BaYP2O8 (space group C2/m, monoclinic) by r2SCAN shifted to the HSE06 gap → n (E ∥ b, λ = 589 nm) 1.69, refractive index (589 nm, 30° from c) 1.70, refractive index at 589 nm for light polarized at 35° to a 3.98
La2Cu4Ge3Si (space group P-4m2) by r2SCAN → bare conduction-electron plasma energy Ep 4.34 eV, minimum unscreened plasma energy over polarizations 3.81 eV, first (lowest) plasmon energy 14.77 eV, opaque-surface solar absorptance α_sol 43 %, visible light transmittance of a 10 nm film 25 %, hyperbolic window width 0.00 eV
LaPdPtSi (space group P4/nmm) by r2SCAN → heat of formation -1.00 eV atom⁻¹
AlCu2Ca2 (space group C2/c, monoclinic) by r2SCAN → volume-normalised absorption cross-section of a small spherical particle in water over 400–700 nm 35 μm²/μm³, volume-normalised absorption cross-section of a small spherical particle in water over 700–1350 nm 4.1 μm²/μm³
Na2CdBr4 (space group Cmmm) by r2SCAN+rVV10 → n-type DOS effective mass 0.38 m_0, conduction band effective density of states Nc at 300 K 5.9e+18 cm⁻³, CB1–CB2 separation 2.27 eV, hole mass 3.0 m_0, hole density-of-states effective mass 17 m_0, VB effective density of states at 300 K 1.7e+21 cm⁻³
C12H11N3O5 (space group P2_1, monoclinic) by r2SCAN + SOC → spin splitting of the valence band 0.00 meV, conduction band spin-splitting energy 0.00 meV
In3ZrY2 (space group P4/mmm, tetragonal) by r2SCAN → L* 76, CIELAB a* 0.00, CIELAB yellow-blue coordinate b* 2, metric chroma C*ab 2
Fe2Co3Ir4 (space group C2/m) by r2SCAN → D(EF) 0.84 per eV per atom
B2 potassium iodide by HSE06 → theoretical band gap 4.41 eV; vs lab value: KI (rocksalt, Fm-3m): band gap = 6.2 eV
EuPd3B (space group Pm-3m) by r2SCAN+U → average spin moment per Eu atom including induced moments 7.2 μ_B
SnZn3Y2 (space group Pmm2, orthorhombic) by r2SCAN → ρ × λ (worst axis) 19.5 ×10⁻¹⁶ Ω m²
Y3ScPd4 (space group Pmmm) by r2SCAN → ε2 at 3 eV excluding the intraband (Drude) term 4.7, ε2 at 5 eV excluding the intraband (Drude) term 9.5
NaPtAlO4 (space group Imma) by r2SCAN → theoretical min. direct gap (incl. SOC) 2.29 eV
Ni2TlSe2 (space group I4/mmm, tetragonal) by r2SCAN → ρ × λ (worst axis) 45.0 ×10⁻¹⁶ Ω m²
PdSrBaF6 (space group Aea2, orthorhombic) by r2SCAN → average partial charge on barium by Bader partitioning 1.73 e, average partial charge on strontium by Bader partitioning 1.74 e, average partial charge on palladium by Bader partitioning 1.14 e, average partial charge on fluorine by Bader partitioning -0.77 e
Y4Ni2AlGe4 (space group C2/m) by r2SCAN → ε2 at 0.5 eV excluding the intraband (Drude) term 26, ε2 at 0.75 eV excluding the intraband (Drude) term 21, ε2 at 1 eV excluding the intraband (Drude) term 25, ε2 at 1.25 eV excluding the intraband (Drude) term 22, ε2 at 1.5 eV excluding the intraband (Drude) term 21, ε2 at 2 eV excluding the intraband (Drude) term 22